First-principles data

Ruddlesden-Popper TiSr2O4 (#139)
functional: r2SCAN0
remark: without LO-TO splitting
maximum zone-center phonon frequency (no LO-TO splitting): 591 cm-1
experiment: highest zone-centre phonon = 578 cm⁻¹ (powder, Raman)

zinc telluride ZnTe
functional: PBE+D3
static k value: 11.3
experiment: static permittivity = 10.1

MnBr2 (P-3m1)
functional: GGA-PBEsol
E_form: -0.68 eV per atom
experiment: formation enthalpy = -379 kJ/mol, or -1.31 eV/atom (trigonal, 298 K)

high-temperature GeS2
functional: vdW-DF3-opt2
theoretical band gap: 2.16 eV
experiment: GeS2 (phase not stated): band gap = 3.4 eV

magnesium silicide Mg2Si (#225)
functional: r²SCAN
a-axis length: 6.338 Å
experiment: a = 6.338 Å

pyrite-type OsS2
functional: PBE0
a-axis length: 5.606 Å
experiment: a = 5.61 Å (pyrite)

Ba2CoWO6 (Fm-3m)
functional: HSEsol
theoretical smallest direct gap: 3.26 eV

wulfenite (MoPbO4)
functional: LDA
remark: without LO-TO splitting
maximum zone-center phonon frequency (no LO-TO splitting): 876 cm-1
experiment: highest zone-centre phonon = 876 cm⁻¹ (tetragonal wulfenite, powder, Raman spectroscopy)